DFT results

4H-silicon was studied in PBE0, where its calculated smallest direct gap equals 2.715 eV. In experiments on Si (Fd-3m), the smallest direct gap is 3.5 eV (single crystal, approximate). Within HSE06@PBE, silicon dioxide (space group Ima2, #46) (+1.5% axial strain along [100] at fixed cross-section) is found to have a calculated smallest direct gap of 7.646 eV. As measured, unstrained SiO2 (P42/mnm) has an optical gap of 8.75 eV (single crystal, 290 K, optical absorption threshold). ZrGeSiO6 (space group P2) was studied in mBJ, where its calculated smallest direct gap equals 6.601 eV. Within DFT (PBEsol), a 2D sheet of YNbN2Br2 is found to have a calculated smallest direct gap of 0.894 eV. h-BN (space group P63/mmc) (+3% uniaxial strain along [0001], other dimensions held) was studied in HSE06 hybrid DFT, where its calculated smallest direct gap equals 4.997 eV. In experiments on BN (hexagonal (layered), P63/mmc), the smallest direct gap is 6.42 eV (film, 300 K, photocurrent excitation spectroscopy). Within HSE06@PBE, a 2D sheet of Sn3PbO4 (uniaxially strained in-plane by -0.8%, normal to a shortest lattice vector) is found to have a calculated smallest direct gap of 3.800 eV. Within HSEsol, ordered Ge0.875Si0.125 (space group P3m1, #156) is found to have a calculated smallest direct gap of 0.632 eV. Within HSE03, ordered Sc0.6In0.2Al0.2N (space group Cm, #8) (cell parameters taken from Sc3GaAlN5) is found to have a calculated smallest direct gap of 2.253 eV. Within HSEsol, Si6Ge5C (space group Cm, #8) is found to have a calculated smallest direct gap of 0.966 eV. Within GW (G0W0@LDA), cristobalite-type boron phosphate (space group I-4, #82) is found to have a calculated smallest direct gap of 10.53 eV. Within GW (G0W0@PBE), Mg2GeSiO6 (space group R3) is found to have a calculated smallest direct gap of 6.982 eV. silver bismuth disulfide (space group R-3m, #166) was studied in DFT (PBEsol), where its calculated smallest direct gap equals 1.170 eV.